PET-OMat-S (machine-learned potential) predicts that Cu₂NiCo₂ (P3m1, #156) ([0001] axis strained uniaxially by -1.5%) has a volume of 11.1 Å³/atom.

TPSS predicts that ordered Ge₀.₂₅Si₀.₇₅O₂ (C2, #5) ([010] axis strained uniaxially by -0.8%) has a computed band gap of 5.19 eV.

In experiments on unstrained InGaO3 (β-Ga2O3 type, C2/m), the band gap is 3.3 eV (approximate). HSE06@PBE gives InGaO₃ (R32, #155) ([0001] axis strained uniaxially by -1.5%) a computed band gap of 3.25 eV.

As measured, HfPbO3 (perovskite, Pbam) has a band gap of 3.4 eV (optical measurement). HSE06@PBE gives HfPbO₃ (R3m, #160) a computed band gap of 4.10 eV.

DFT (r2SCAN) gives BaFeSiO4 (Pnma) a magnetic moment of 0.00 μB/atom.

hybrid DFT (HSE06) gives ordered Ge₀.₃₇₅Si₀.₆₂₅ (R3m, #160) a computed smallest direct gap of 1.584 eV.

PET-OMat-S (machine-learned potential) gives Al₂GaN₂As (P3m1, #156) (remark: without LO-TO splitting) a highest zone-center phonon of 610 cm-1.

SevenNet-l3i5+D3(BJ) (machine-learned potential) gives CaPb₂I₆ (P3m1, #156) a shear modulus (Hill average) of 5.64 GPa, a Young's modulus (Hill average) of 14.72 GPa, an elastic constant C11 of 23.53 GPa, an elastic constant C12 of 9.53 GPa, an elastic constant C13 of 7.84 GPa and an elastic constant C33 of 17.38 GPa.

rev-vdW-DF2 gives ordered Si₀.₃Ge₀.₇ (R3m, #160) a computed band gap of 0.31 eV.

DFT (PBEsol) gives Hf₄CN₂ (I4̄m2, #119) (biaxial ε_∥ = -1.6%, (100) plane) a volume of 13.0 Å³/atom.

PET-OMat-S (machine-learned potential) predicts that MnS (R-3m) (-1.5% biaxial strain in the (0001) plane) has a highest zone-centre vibration of the computed cell of 279.9 cm⁻¹.

Measurements on MgSiO3 (Pbca) find a formation enthalpy of -1546 kJ/mol (298 K). DFT (PBEsol) gives MgSiO3 (R32) a formation energy of -2.77 eV/atom.

DFT (PBEsol) predicts that NiInCo (P3m1, #156) (using the CoAgNi cell parameters) has a magnetic moment of 0.00 μB/atom.

MACE-MPA-0 (machine-learned potential) predicts that LiInO (P4/mmm, #123) (biaxial ε_∥ = +1%, (001) plane) (remark: without LO-TO splitting) has a highest zone-center phonon of 361 cm-1.

rev-vdW-DF2 gives ReTaS₄ (P6̄m2, #187) a density of states within about 0.2 eV of the Fermi level of 0.722 states/eV per atom.

In the lab, unstrained ZnCu (Pm-3m) shows a bulk modulus of 116.2 GPa (298 K, adiabatic). PET-OMat-S (machine-learned potential) predicts that ZnCu (Pm3̄m, #221) (using the AuZn cell parameters) has a bulk modulus of 30 GPa.

LAK predicts that NiCoFe₂ (R3̄m, #166) has a computed band gap of 0.00 eV.

HSE06@PBE gives MgLi₆Cl₈ Suzuki phase a computed smallest direct gap of 7.562 eV.

DFT (PBEsol) predicts that ZrCoN₂Cl (F222, #22) (biaxial ε_∥ = +2.4%, (001) plane) has a magnetic moment of 0.00 μB/atom.

DFT (PBE) predicts that IrRu₃ (Pmm2, #25) has a lattice constant a of 2.728 Å, a lattice constant b of 4.317 Å, a lattice constant c of 4.732 Å, a density of 14.76 g/cm³, a mean distance to the nearest neighbour of 2.670 Å and a shortest distance from Ir to its first shell of neighbours of 2.675 Å.

DFT (PBE) gives Sn₄Mn₆ScGe₂ (P6/mmm, #191) a formation energy of -0.21 eV/atom.

Experimentally, MgTiO3 (geikielite, R-3) has a band gap of 3.7 eV. hybrid DFT (HSE06) gives MgTiO3 (P4mm) a computed smallest direct gap of 4.940 eV.

Experiment gives unstrained TiN (NaCl type, Fm-3m) a Young's modulus of 390 GPa. Experiment gives unstrained TiN (cubic, Fm-3m) a shear modulus of 192 GPa. DFT (r2SCAN) predicts that TiN (Fm3̄m, #225) (using the ZrN cell parameters) has a density of states within about 0.2 eV of the Fermi level of 0.592 states/eV per atom, a mean Fermi velocity of 5.434 10⁵ m/s, a shear modulus (Hill average) of 83.88 GPa, a Young's modulus (Hill average) of 190.3 GPa, an elastic constant C11 of 141.1 GPa and an elastic constant C12 of 59.63 GPa.

EAM (force field) predicts that W₂Ta (Fmmm, #69) (biaxial ε_∥ = +0.75%, (001) plane) has a lowest optical phonon at the zone centre (negative if imaginary) of 87.60 cm⁻¹.

DFT (PBE) predicts that ordered AlP₀.₅As₀.₂₅Sb₀.₂₅ (R3m, #160) has a hole mass (harmonic mean over directions) of 0.273 m_e, a shear modulus (Hill average) of 39.21 GPa, a Young's modulus (Hill average) of 98.54 GPa, an elastic constant C11 of 125.9 GPa and an elastic constant C12 of 40.45 GPa.

non-SCC DFTB+LJ (tight binding) gives SiC7 (P-43m) (-1% biaxial strain in the (001) plane) a volume of 7.2 Å³/atom.

PBE+D3(BJ) predicts that PtSeTe (P3m1, #156) has a formation energy of -0.38 eV/atom.

GW (G0W0@PBEsol) predicts that ordered Ge₀.₇₅Si₀.₂₅ (P3m1, #156) has a computed smallest direct gap of 0.805 eV.

PET-OMat-S (machine-learned potential) predicts that ordered Ta₀.₅Nb₀.₅C (P6̄m2, #187) has an elastic constant C44 of 180.0 GPa.

DFT (PBE) predicts that InAuSe₂ (P3m1, #156) (remark: doubtful) has a lattice constant c of 7.179 Å.

DFT (PBEsol) predicts that Sn₂InAg₉ (P6̄m2, #187) has a density of states within about 0.4 eV of the Fermi level of 0.315 states/eV per atom.

DFT (LDA) predicts that Al₂NP (P3m1, #156) (external pressure of 15 GPa) has a volume of 13.2 Å³/atom.